First-principles data

## HfTi3Cu2 (110) (space group P4mm, No. 99), 8.4 Å thick
vdW-DF3-opt1 results
density of states N(E) averaged over approximately EF ± 0.2 eV: 1.398 states/eV per atom

## Nb2CrB2 (space group P4/mbm, No. 127)
GGA-PBEsol results
theoretical density: 7.697 g/cm3
average nearest-neighbor distance ⟨dNN⟩: 2.164 angstrom
lattice parameter a: 5.894 angstrom
c-axis length: 3.222 angstrom
avg. distance from Cr to its 4 NNs: 2.384 angstrom
experimental value: a = 5.925, c = 3.24 Å (powder, experimental cell quoted from ICSD 613529)

## Cu8Sn (space group I4/mmm)
PET-OMAD-S (machine-learned potential) results
cell volume per atom: 12.4 A^3/atom

## SrCuCo2F8 (100) (space group Cmmm, No. 65), 10.2 Å thick
r2SCAN+rVV10 results
conduction band minimum below the vacuum level: 5.76 eV

## RbKC2 (space group Pnma), (010) surface, 11.4 Å film
HISS results
conduction band minimum below the vacuum level: 0.63 eV

## Co2BiO6 (space group P-31m), (11-20) surface, 9.7 Å film
r²SCAN results
average nearest-neighbor distance ⟨dNN⟩: 1.825 angstrom
slab thickness between the outermost nuclei: 9.177 angstrom
minimum interatomic distance: 1.653 angstrom

## Ni2AgCuAl6 (space group P3m1, No. 156)
MACE-MPA-0 (machine-learned potential) results
C44: 59.62 GPa
Poisson's ratio (Voigt–Reuss–Hill average): 0.285
longitudinal acoustic velocity (polycrystalline average): 6.116 km/s
shear sound speed (polycrystalline): 3.355 km/s
ΘD (elastic): 451.4 K

## SrCaCr2O8 (100) (space group I-4m2, No. 119), 11.1 Å thick
r2SCAN+rVV10 results
theoretical minimum direct band gap: 2.778 eV

## Na2SrCoO4 (100) (space group I-4, No. 82), 8.5 Å thick
HISS results
conduction band minimum below the vacuum level: 4.18 eV

## Pt3GeBi5 (10-10) (space group P31m, No. 157), 22.7 Å thick
HSE results
remark: doubtful: it includes the strain energy of another functional's geometry
surface formation energy: 0.64 J/m²

## Ir4Co6NiPtAl4 (space group Fmmm, No. 69)
r²SCAN results
remark: doubtful
cell volume per atom: 12.8 A^3/atom

## Ta2Nb4CN5 (space group P-6m2, No. 187), neutral N self-interstitial (N_i), 48-atom supercell, referenced to the pure elements
HSE results
remark: doubtful: it includes the strain energy of another functional's geometry
defect formation energy: 2.32 eV

## Ca2Zn4Ga3Si (space group P-4m2, No. 115)
HSE results
density of states N(E) averaged over approximately EF ± 0.4 eV: 0.275 states/eV per atom

## YNiSiN (100) (space group P4/nmm, No. 129), 9.0 Å thick
mBEEF results
work function: 3.68 eV

## BaZrO3 (space group R-3)
SevenNet-l3i5 (machine-learned potential) results
enthalpy of formation: -3.15 eV per atom
experimental value: BaZrO3 (Pm-3m): formation enthalpy -3.689 eV/atom (298 K, Barin's thermochemical tables)

## Mo2SSe2Te (space group Cm, No. 8), two-dimensional crystal, 2L
GGA-PBEsol results
remark: doubtful
conduction band minimum below the vacuum level: 4.17 eV

## Zr3N2 (space group R3m, No. 160), neutral N vacancy defect (VN) (site 1 of 2), 35-atom cell, N-rich growth conditions
HSE results
remark: doubtful: it includes the strain energy of another functional's geometry
defect formation energy: 3.05 eV

## stibnite-type Bi2S3
MS1 results
theoretical band gap: 1.68 eV
experimental value: band gap 1.3 eV (orthorhombic)

## InBP2 (space group R3m, No. 160)
HISS results
theoretical band gap: 0.83 eV

## stannite Cu2CdGeSe4, Ta substitutional on Cd (TaCd), sublattice concentration 1/4
HSE results
theoretical electronic gap between occupied and empty levels: 0.000 eV

## Ti2CoCu (110) (space group P4mm, No. 99), 8.6 Å thick
GGA-PBEsol results
work function: 4.30 eV

## MnSn4Te5 (space group I4, No. 79)
PET-OMat-S (machine-learned potential) results
remark: not the ground state
lowest zone-centre optic mode frequency (negative when imaginary): 40.57 cm-1

## NbMoGe4 (space group C2/m, No. 12)
GGA-PBEsol results
ΘD (elastic): 513.7 K

## Ti6CN2O3 (100) (space group C2/m, No. 12), 6.4 Å thick
HSE results
remark: doubtful: it includes the strain energy of another functional's geometry
surface formation energy: 1.42 J/m²